{"formula": "rhombohedral Bi1 Cu1 O2", "sg": "#166", "case": "on the lattice of NaBiO2", "xc": "DFT (PBEsol)", "remark": "doubtful", "density of states within about 0.2 eV of the Fermi level [states/eV per atom]": 0.176}
{"formula": "tetragonal Mo1 N2 W1", "sg": "#123", "case": "at 2.5 GPa", "xc": "DFT (PBE)", "density of states within about 0.2 eV of the Fermi level [states/eV per atom]": 0.705}
{"formula": "AgIn", "sg": "P-6m2", "case": "-1% biaxial strain in the (11-20) plane", "xc": "LDA (VWN)", "density of states within about 0.2 eV of the Fermi level [states/eV per atom]": 0.293, "mean Fermi velocity [10⁵ m/s]": 11.06}
{"formula": "orthorhombic Hf1 N1 Zr1", "sg": "#65", "xc": "vdW-DF-cx", "density of states within about 0.2 eV of the Fermi level [states/eV per atom]": 0.462}
{"formula": "cubic Hf1 O6 Ru1 Sn2", "sg": "#225", "xc": "DFT (PBE)", "density of states within about 0.2 eV of the Fermi level [states/eV per atom]": 0.297, "spin polarisation near the Fermi level [%]": -90.80, "largest spin moment on one atom [μB]": 1.375}
{"formula": "tetragonal Al1 Fe1 La2 O6", "sg": "#123", "case": "at 3 GPa", "xc": "DFT (PBE)", "density of states within about 0.2 eV of the Fermi level [states/eV per atom]": 0.260, "spin polarisation near the Fermi level [%]": -57.01}
{"formula": "monoclinic Ag5 Cu1 Sn2", "sg": "#6", "case": "+3.38% shear strain between [001] and [010]", "xc": "PBE+D3(BJ)", "density of states within about 0.2 eV of the Fermi level [states/eV per atom]": 0.257}
{"formula": "hexagonal Mo1 Pt1 S4", "sg": "#187", "xc": "r2SCAN meta-GGA", "density of states within about 0.2 eV of the Fermi level [states/eV per atom]": 0.468}
{"formula": "cubic potassium hexachlorotantalate(IV) (K2TaCl6)", "sg": "#225", "xc": "r2SCAN meta-GGA", "density of states within about 0.2 eV of the Fermi level [states/eV per atom]": 0.838}
{"formula": "hexagonal tungsten mononitride (WN)", "sg": "#186", "xc": "DFT (PBEsol)", "density of states within about 0.2 eV of the Fermi level [states/eV per atom]": 0.686, "shear modulus (Hill average) [GPa]": 76.86, "Young's modulus (Hill average) [GPa]": 213.6, "elastic constant C11 [GPa]": 383.9, "elastic constant C12 [GPa]": 257.1, "elastic constant C13 [GPa]": 254.8, "experimental value": "WN (phase not stated): Young's modulus = 390 GPa (single crystal)"}
{"formula": "orthorhombic Nb1 Ru2 Ti1", "sg": "#51", "xc": "SCAN", "density of states within about 0.2 eV of the Fermi level [states/eV per atom]": 0.584}
{"formula": "NbBGe2", "sg": "R3m", "case": "at 10 GPa", "xc": "DFT (PBEsol)", "density of states within about 0.2 eV of the Fermi level [states/eV per atom]": 0.316, "mean Fermi velocity [10⁵ m/s]": 6.705}
{"formula": "monoclinic Nb1 Re1 V2 Zr2", "sg": "#12", "case": "+3% biaxial strain in the (010) plane, other dimensions held", "xc": "DFT (PBE)", "density of states within about 0.2 eV of the Fermi level [states/eV per atom]": 1.236, "energy relative to the unstrained cell [meV/atom]": 36.63, "mean in-plane stress, positive in tension [GPa]": 9.993}
{"formula": "In5P3Bi2", "sg": "I-4m2", "xc": "DFT (PBEsol)", "remark": "doubtful", "density of states within about 0.2 eV of the Fermi level [states/eV per atom]": 0.038}
{"formula": "ErCoAgB2", "sg": "I-4m2", "xc": "DFT (PBEsol)", "density of states within about 0.2 eV of the Fermi level [states/eV per atom]": 2.202, "spin polarisation near the Fermi level [%]": -65.18, "largest spin moment on one atom [μB]": 2.605}
{"formula": "tetragonal N2 Ti1 Zr1", "sg": "#123", "case": "+1.2% biaxial strain in the (001) plane", "xc": "DFT (PBEsol)", "density of states within about 0.2 eV of the Fermi level [states/eV per atom]": 0.437, "mean Fermi velocity [10⁵ m/s]": 7.042}
{"formula": "rhombohedral C1 Hf2 Si1", "sg": "#166", "case": "on the lattice of Ta2CSi", "xc": "DFT (PBE)", "density of states within about 0.2 eV of the Fermi level [states/eV per atom]": 0.296, "mean Fermi velocity [10⁵ m/s]": 6.292}
{"formula": "orthorhombic Mo1 P4 Ta1 W2", "sg": "#25", "case": "+3% uniaxial strain along [100]", "xc": "DFT-LDA", "density of states within about 0.2 eV of the Fermi level [states/eV per atom]": 0.410}
{"formula": "orthorhombic Ge1 Si4 Sn3", "sg": "#35", "case": "-0.8% biaxial strain in the (001) plane", "xc": "r2SCAN meta-GGA", "density of states within about 0.2 eV of the Fermi level [states/eV per atom]": 0.019, "energy relative to the unstrained cell [meV/atom]": 1.288, "mean in-plane stress, positive in tension [GPa]": -0.972}
{"formula": "WC", "sg": "P63mc", "xc": "DFT (PBEsol)", "density of states within about 0.2 eV of the Fermi level [states/eV per atom]": 0.235, "mean Fermi velocity [10⁵ m/s]": 3.490, "shear modulus (Hill average) [GPa]": 62.60, "Young's modulus (Hill average) [GPa]": 174.8, "elastic constant C11 [GPa]": 353.1, "elastic constant C12 [GPa]": 194.9, "experimental value": "WC (P-6m2): shear modulus = 262 GPa (298 K); WC (hexagonal, P-6m2): Young's modulus = 706 GPa"}
{"formula": "monoclinic C1 N3 Ti4", "sg": "#12", "case": "-1.2% biaxial strain in the (001) plane", "xc": "r2SCAN meta-GGA", "density of states within about 0.2 eV of the Fermi level [states/eV per atom]": 0.351}
{"formula": "trigonal Co1 Pd1", "sg": "#164", "xc": "DFT (PBE)", "density of states within about 0.2 eV of the Fermi level [states/eV per atom]": 0.865, "mean Fermi velocity [10⁵ m/s]": 3.709, "spin polarisation near the Fermi level [%]": -59.35, "largest spin moment on one atom [μB]": 1.857, "Drude plasma energy (mean over directions) [eV]": 6.016, "Drude plasma energy (in the basal plane) [eV]": 6.439, "experimental value": "Co0.5Pd0.5 (alloy, Fm-3m): ordered moment = 1.97 μB (for Co, magnetic diffuse neutron scattering)"}
{"formula": "Rb2MoHgF6", "sg": "Fm-3m", "xc": "DFT (PBEsol)", "density of states within about 0.2 eV of the Fermi level [states/eV per atom]": 0.763, "spin polarisation near the Fermi level [%]": 100, "largest spin moment on one atom [μB]": 1.666}
{"formula": "hexagonal manganese bismuthide (MnBi)", "sg": "#194", "case": "+1.2% biaxial strain in the (0001) plane", "xc": "rVV10", "density of states within about 0.2 eV of the Fermi level [states/eV per atom]": 0.474, "mean Fermi velocity [10⁵ m/s]": 5.415, "spin polarisation near the Fermi level [%]": 5.95, "largest spin moment on one atom [μB]": 3.484, "mean in-plane stress, positive in tension [GPa]": 1.094, "experimental value": "unstrained MnBi (low-temperature phase, NiAs type, P63/mmc): ordered moment = 4 μB (for Mn, 10 K, neutron diffraction)"}